Ta3Al2C in P4132, Cl substituting for C, 1 in 4 by DFT-r2SCAN → substitution energy E_sub 3.17 eV
wurtzite MgSe in P63mc, S substituting for Se, 2.78% S by DFT-HSE06 → theoretical largest Eg near the Fermi energy 3.628 eV, theoretical energy gap between occupied and unoccupied states 3.628 eV [measured: undoped MgSe (zincblende, F-43m): band gap 4.0 eV]
Mg7In in P-6m2 by DFT-HSE06 → K0 39 GPa
ordered CoGa0.8Al0.2 in P4/mmm by HSEsol → theoretical Eg 0.00 eV
YAg2Al in Fm-3m, Zn-on-Ag substitution, 1 out of 32 by DFT-HSE06 (remark: doubtful) → substitution energy E_sub -0.30 eV
Sr3Au4Cu2 in C2/m, neutral O interstitial, supercell size: 27 atoms, reference: pure elements by DFT-r2SCAN → defect formation enthalpy ΔHf -3.01 eV
EuSnF7 in P2_1, (100) surface, 11.8 Å slab by SOGGA (remark: doubtful: it includes the strain energy of another functional's geometry) → surface energy 0.67 J m⁻²
Bi2Sb2Te3 in R-3m, (11-20) surface, 6.6 Å slab by rSCAN → theoretical Eg 0.00 eV
Sc5Si3 in P6_3/mcm, Ge-on-Sc substitution (8-fold site), 1 out of 20 by DFT-PBEsol → substitution energy E_sub 1.51 eV
CoNi8 in I4/mmm, Pt substituting for Ni (next to 1 Co and 11 Ni), 1 in 24 by DFT-PBEsol → substitution energy E_sub -0.13 eV
Sr3TiSnO7 in I4mm by DFT-r2SCAN → theoretical Eg 2.35 eV
Sr3Mg2Au3Sn in Amm2 by HSE03 → theoretical Eg 0.00 eV
Ba3Hf2MoO9 in P-3m1 by r2SCAN+D3(BJ)-ATM → DOS within ~0.4 eV of EF 0.189 states/eV per atom, degree of spin polarisation around EF 99.83 %, maximum spin magnetic moment on a single atom 1.221 μ_B
Ni4Au2Sn7 in C2/m, (100) surface, 6.6 Å slab by DFT-r2SCAN → surface energy 0.94 J m⁻²
Mg3MoN3 in Cmcm, C-on-N substitution (site 2 of 2), 1 out of 12 by DFT-r2SCAN (remark: doubtful: the cells may differ in a second way, such as a distortion that only some of them made, so their differences needn't come from the stated change) → theoretical largest Eg near the Fermi energy 0.708 eV
platinum ditelluride in P6_3mc, two-dimensional structure, 3 layers thick by DFT (LDA) → electron work function 4.55 eV [measured: PtTe2 (1T, P-3m1): work function 4.65 eV (single crystal, (001) face, ultraviolet photoelectron spectroscopy)]
HgZn5S3Te3 in P3m1, In substituting for Zn (site 1 of 5), 1 in 15 by DFT-r2SCAN → a-axis length 4.152 Å, length of lattice vector c 20.47 Å, mean dopant-site bond length (CN = 4) 2.818 Å, relative change in mean atomic volume 2.102 %
NaAlP2Se6, As-on-P substitution in a sheet, As doping level: 25% by DFT-HSE06 → theoretical largest Eg near the Fermi energy 2.897 eV, theoretical energy gap between occupied and unoccupied states 2.897 eV
Sc5BiTe4 in Immm, (010) surface, 11.7 Å film by DFT-PBEsol → theoretical Eg 0.00 eV
gamma-indium(II) selenide in R3m, Au-on-In substitution (site 2 of 2), 1 out of 14 by DFT-HSE06 (remark: doubtful: it includes the strain energy of another functional's geometry) → substitution energy E_sub 2.08 eV
IrPtSi in F-43m by DFT (LDA) → DOS within ~0.2 eV of EF 0.303 states/eV per atom, mean Fermi speed 10.26 10⁵ m/s
ordered Cs0.5Rb0.5BrF in I4mm, (100) surface, 10.4 Å slab by DFT-PBEsol → surface energy 0.22 J m⁻²
Au4Cu2Li2Zn in C2/m by DFT-r2SCAN → ρ_calc 12.38 g cm⁻³, average nearest-neighbor distance 2.637 Å, a-axis length 11.82 Å, b-axis length 3.917 Å, length of lattice vector c 6.101 Å, cell angle beta (conventional cell) 109.2 deg
La4CoBiSb in Amm2 by AM05 → formation energy from the elements -0.66 eV atom⁻¹